Simulation summary

GLLB-SC predicts that pyrite iron disulfide (on the r2SCAN structure) has a theoretical smallest valence-to-conduction band separation at the same k-point of 2.04 eV. B3LYP predicts that MgCu2-type YFe2 has a m_spin(Y) of 0.28 Bohr magnetons and a m_spin(Fe) of 3.05 Bohr magnetons. Measurements on YFe2 (Fd-3m) find an ordered moment of 1.77 μB (MgCu2 type, for Fe). an optimally tuned hybrid with spin-orbit coupling predicts that orthorhombic Ag5SbS4 (Cmc21) (on the r2SCAN structure) has a theoretical smallest valence-to-conduction band separation at the same k-point of 1.60 eV. In the lab, it shows a band gap of 1.6 eV (stephanite). HSE06+D3 predicts that Ni2Si (Pnma) has a modulus of elasticity in shear (isotropic) of 85.0 GPa, an isotropic Young's modulus of 227 GPa, an isotropic Poisson's ratio of 0.337, a c11 of 247 GPa, a c12 of 192 GPa and a c13 of 170 GPa. Experiment gives it a Young's modulus of 160.88 GPa. MS2 predicts that CeSi (Pnma) has a cell volume per atom of 23.8 A^3/atom. As measured, it has a volume of 24.42 Å³/atom (diffraction). r²SCAN+D4 gives orthorhombic Ba2In2Se5 (Pbca) a unit-cell parameter a of 12.296 Å, a cell length b of 13.737 Å and a lattice parameter c of 13.255 Å. In experiments on it, a = 12.225, b = 13.657, c = 13.182 Å (diffraction, on the paper's own axes). DD-r²SCANH gives Pb7Bi4Se13 (C2/m) (on the r2SCAN+rVV10 structure) a theoretical smallest valence-to-conduction band separation at the same k-point of 1.02 eV. In the lab, it shows a band gap of 0.29 eV (monoclinic). PBEsol gives half-Heusler GdPdBi a modulus of elasticity in shear (isotropic) of 40.1 GPa, an isotropic Young's modulus of 104 GPa, an isotropic Poisson's ratio of 0.299, a c11 of 141 GPa, a c12 of 59.0 GPa and a c13 of 59.0 GPa. In the lab, it shows a Young's modulus of 102 GPa (half-Heusler, polycrystal, PEM). r²SCANh gives rutile nickel fluoride a unit-cell parameter a of 4.642 Å and a lattice parameter c of 3.061 Å. Experiment gives it a = 4.651, c = 3.084 Å (tetragonal). OFR2 predicts that rock-salt PbSe (Fm-3m) has a formation energy per atom of -0.62 eV per atom. As measured, PbSe (Fm-3m) has a formation enthalpy of -102.9 kJ/mol (298 K). OFR2 predicts that klockmannite CuSe (P63/mmc) has a unit-cell parameter a of 3.962 Å and a lattice parameter c of 17.203 Å. Experimentally, CuSe (P63/mmc) has a = 3.976, c = 17.243 Å (B18). LDA predicts that cubic CeSn3 (Pm-3m) has an incompressibility of 76 GPa. Measurements on it find a bulk modulus of 55 GPa.